DFT results

Compound, Space group, System, Method, Remark, Result, observed
Mn1 Te1, P63/mmc, -, AM05, doubtful, N(E) within ~0.2 eV of E_F 0.378 states/eV per atom, -
Mn1 Na5 O5, C2/c, magnetic ordering: ferromagnetic, HSE06, -, calculated energy gap 2.22 eV, -
As2 B3 In1 N2, Imm2, -, r²SCAN+D3(BJ), -, volume 15.7 Å3/atom, -
Mg1 O2 Zn1, P3m1, -, WC, -, calculated minimum vertical band gap 1.824 eV, "Mg1 O2 Zn1 (alloy, P63mc): band gap 4.5 eV (film)"